RuAgBi₂O₆ (R3, no. 146) | GGA-PBEsol | V/N: 13.8 Å³/atom
MgZn3SeTe3 (R3m) | GGA-PBEsol | V/N: 27.6 Å³/atom
VB₂ (R3̄m, no. 166), +0.8% strain applied along the [0001] axis | r²SCAN | V/N: 8.3 Å³/atom [experiment: unstrained VB2 (P6/mmm): volume = 7.82 Å³/atom (diffraction)]
TiTaMo₂Ge₂ (P4mm, no. 99) | HSE06 | V/N: 15.9 Å³/atom